PBEsol+DMFT gives a neutral oxygen-site vacancy (next to 4 Mg and 2 Mn) in Mg6CrMnO8 (No. 123) (supercell of 32 atoms) a maximum long-time d-shell magnetic moment in the paramagnetic phase of 4.802 μ_B and a maximum equal-time d-shell moment of 4.822 μ_B. PET-OMat-S (machine-learned potential) gives BaRhAg2In4 (No. 166) a bulk modulus B of 51 GPa. TASK predicts that a neutral oxygen interstitial in murdochite-type Mg6MnO8 (supercell of 30 atoms) has a cell spin magnetic moment of 6 μ_B and a maximum local spin moment of 3.049 μ_B. N12-SX gives La2STe2(110) (No. 36) (slab thickness = 8.7 Å) a theoretical smallest direct gap of 1.986 eV. LDA gives W (Im-3m) a theoretical electronic band gap of 0.00 eV. In the lab, it shows a band gap of 0 eV (a metal, no gap). TPSSh predicts that BeCu2SiTe4 (I-42m) has a theoretical largest energy gap near the Fermi level of 0.741 eV and a theoretical energy gap between occupied and unoccupied states of 0.741 eV. HISS predicts that the (110) surface of Sc2CrF8 (C2/m) (5.1 Å film) has a magnetic moment of 0.36 μ_B/atom. PET-OMat-S (machine-learned potential) predicts that Cu substituting for Rh in NbRh (P4/mmm) (1 in 16) has an energy of substitution of 0.96 eV. TASK gives CaLaAgTe3(010) (No. 11) (slab thickness = 6.5 Å) an E_vac − E_CBM of 3.07 eV. r²SCAN+D3(BJ) predicts that Ga16TaTe15 (No. 156) has a N(E) within ~0.4 eV of E_F of 0.148 states/eV per atom. r²SCAN predicts that Sc4Co2Au(0001) (No. 166) (slab thickness = 7.1 Å) has a mean NN distance of 2.729 Å, a film thickness t from the outermost nuclear positions of 5.611 Å and a shortest interatomic distance of 2.674 Å. vdW-DF-C09 gives a (110) surface slab of La3PdZn (~10 Å thick, indexed on the ordered crystal's axes, outermost La replaced by Y) an electron work function of 2.42 eV. r²SCAN predicts that a neutral Sn interstitial in Hf2Sn2S5Te3 (Cm) (36-atom cell) has a maximum atomic displacement in the host lattice of 0.356 Å. HSE06 predicts that fluorine incorporated on the oxygen sublattice (next to 1 Ta) in Ta2VO6 (No. 12) (1 out of 24) has a theoretical largest energy gap near the Fermi level of 1.301 eV, a theoretical energy gap between occupied and unoccupied states of 1.301 eV, a cell spin magnetic moment of 13 μ_B and a maximum local spin moment of 2.450 μ_B. PET-OMAD-S (machine-learned potential) predicts that Ta3W3Al2 (R32) has a G_Hill of 92.13 GPa, an aggregate Young's modulus Y (VRH) of 240.4 GPa, a C11 of 322.5 GPa, a C12 of 140.0 GPa, a C13 of 154.4 GPa and a C33 of 305.1 GPa. SevenNet-l3i5 (machine-learned potential) predicts that HfZrCo2Ni2In2 (No. 115) has a HfCoNiIn–ZrCoNiIn mixing energy (F-43m endmembers as reference) of -0.688 meV/atom.